DFT results

formula, space group, expt., functional, volume [Å³/atom]
BeZr₅, R32, -, PET-OMAD-S (machine-learned potential), 20.3
chalcopyrite ZnGeP2, I-42d, volume 20.05 Å³/atom (diffraction), DFT (PBE), 20.6
Sn₄S₅TeSe₂, Cm, -, DFT (PBEsol), 25.2
AlGa₂As₂Sb, Pmn2₁, -, PET-OMAD-S (machine-learned potential), 24.6
CGeSi₄, Imm2, -, PET-OMat-S (machine-learned potential), 17.0
MoSSe, C2/m, -, PBE+D3(BJ), 18.5
TlCuSe₂, I4̄2d, volume 24.81 Å³/atom (diffraction), DFT (PBEsol), 25.1
WGe2, I4/mmm, -, DFT (PBEsol), 15.0
WSeTe, Imm2, -, rev-vdW-DF2, 23.4
chalcopyrite zinc germanium arsenide, I4̄2d, volume 22.40 Å³/atom (diffraction), r2SCAN meta-GGA, 22.5
pyrite-type platinum dibismuthide, -, volume 25.08 Å³/atom (diffraction), SevenNet-0 (machine-learned potential), 26.6
TiSiS₄, P4̄m2, -, PET-MAD-S 1.6+D3(BJ) (machine-learned potential), 22.3